[PBE] WCrN2 (R3) (remark: doubtful: it includes the strain energy of another functional's geometry): formation energy from the elements = -0.52 eV/atom
[PBEsol] Ge2BiSbSe5 (Cm): formation energy from the elements = -0.24 eV/atom
[r2SCAN] α-quartz GeO2 (P3121) (remark: doubtful: it includes the strain energy of another functional's geometry): formation energy from the elements = -1.74 eV/atom; vs lab value: formation enthalpy -1.9 eV/atom (298 K, thermochemical tables)
[PET-OMat-S (machine-learned potential)] CuPt-ordered GaAs0.5Sb0.5 (R3m): formation energy from the elements = -0.21 eV/atom
[SCAN] chalcopyrite zinc germanium arsenide (I-42d) (remark: doubtful: it includes the strain energy of another functional's geometry): formation energy from the elements = -0.19 eV/atom; vs lab value: formation enthalpy -73.2 kJ/mol
[PBE+rVV10L] LaRu2P2 (I4/mmm) (remark: doubtful: it includes the strain energy of another functional's geometry): formation energy from the elements = -1.04 eV/atom
[PET-MAD-S 1.6 (machine-learned potential)] Ba3SrSi4N8 (Cm): formation energy from the elements = -1.40 eV/atom
[PBE] InAl2P2As (P3m1) (remark: doubtful: it includes the strain energy of another functional's geometry): formation energy from the elements = -0.43 eV/atom
[PET-OMat-S+D3(BJ) (machine-learned potential)] ordered Ga0.6Al0.4N (Cm): formation energy from the elements = -0.98 eV/atom
[LDA] Zn2PBr (R3m): formation energy from the elements = -0.48 eV/atom
[PBE] SrMgInAg (I4/mmm) (remark: doubtful: it includes the strain energy of another functional's geometry): formation energy from the elements = -0.15 eV/atom
[LDA] Sb2Ge2Se5 (P-3m1): formation energy from the elements = -0.23 eV/atom
[MACE-MPA-0+D3(BJ) (machine-learned potential)] ScAlN2 (Pmmn): formation energy from the elements = -1.68 eV/atom
[LDA] MgZn4S2O3 (Cm) (remark: doubtful: it includes the strain energy of another functional's geometry): formation energy from the elements = -1.48 eV/atom
[LDA] ordered InSe0.5S0.5 (P-6m2): formation energy from the elements = -0.53 eV/atom
[MACE-MPA-0 (machine-learned potential)] ZnGeO2 (Pm): formation energy from the elements = -1.30 eV/atom